## magnesium zinc iodide MgZnI4 in #10
PBE+D3(BJ) results
formation energy per atom: -1.1 eV per atom

## zirconium oxide Zr3O in #155
SevenNet-0 (machine-learned potential) results
formation energy per atom: -1.4 eV per atom

## HfSSe in #156
PBE+D3(BJ) results
density ρ: 6.903 g/cm³
nearest-neighbor distance averaged over all atoms: 2.602 Å
a: 3.661 Å
unit cell dimension c: 12.00 Å
avg. NN distance at the Hf site (6 neighbors): 2.602 Å

## magnesium aluminum oxide MgAl2O4 in #74, biaxial ε_∥ = -1.2%, (010) plane
PET-OMat-S (machine-learned potential) results
remark: without LO-TO splitting
highest-frequency Γ mode without LO–TO splitting: 753 cm-1
experiment: unstrained MgAl2O4 (cubic spinel, Fd-3m): highest zone-centre phonon 768 cm⁻¹ (single crystal, confocal Raman)

## titanium indium aluminum carbide Ti6InAlC2 in #123, applied [001]–[100] shear of +2.25%
r²SCAN results
near-Fermi-level density of states (DOS, window half-width ≈ 0.2 eV): 0.601 states/eV per atom
E(ε) − E(0): 2.140 meV/atom
shearing stress (τ): 2.083 GPa

## chromium osmium oxide CrOsO6 in #127, biaxial ε_∥ = +1%, (001) plane
r²SCAN results
remark: doubtful
shortest center-to-vertex distance in the O coordination polyhedron: 1.816 Å
maximum first-shell O–neighbour separation r_max: 1.871 Å

## PdPtS2 in P-3m1
PBE results
near-Fermi-level density of states (DOS, window half-width ≈ 0.2 eV): 0.425 states/eV per atom
Fermi velocity averaged over the Fermi surface: 3.543 10⁵ m/s

## SnGeSSe in #31
HSE06@PBE results
calculated energy gap: 1.3 eV